Formula	Symmetry	measured	Method	Volume [Å³ per atom]
orthorhombic InCo2Sc	Pmma, No. 51	-	r²SCAN	16.6
orthorhombic Mg9Te2Se5S2	Pmn2_1, No. 31	-	r²SCAN	26.9
trigonal CaSi4O9	P321, No. 150	-	r²SCAN	10.9
trigonal GaInCu2O4	P-3m1, No. 164	-	r2SCANh	12.2
rhombohedral NiMg4Te4	R3m, No. 160	-	r2SCAN+rVV10	29.5
rhombohedral In2Se	R-3m, No. 166	-	r2SCAN+rVV10	26.6
hexagonal Ba3O4	P6_3/mmc, No. 194	-	r²SCAN	23.1
tetragonal Ca14NaB5N15	P4, No. 75	-	r²SCAN	14.5
tetragonal AuPdTi6	P4/mmm, No. 123	-	r²SCAN	16.6
hexagonal OsBr3	P6_3/mcm, No. 193	-	r2SCAN+D3	26.6
orthorhombic InOF	Pmmn, No. 59	InOF (Fddd): volume = 12.48 Å³/atom (diffraction)	optB86b-vdW	13.2
trigonal Ba2BO3Br	P-3m1, No. 164	-	r2SCAN+rVV10	20.6
tetragonal Nb7Ba2O6N4	I4/mmm, No. 139	-	r²SCAN	13.9
Mg23SnTe18S6	Amm2	-	HSEsol	30.2
CaCrTeO6	P-31c	-	r²SCAN	12.5
Cd3Zn6Al2S11	P31m	-	r2SCAN+rVV10	21.0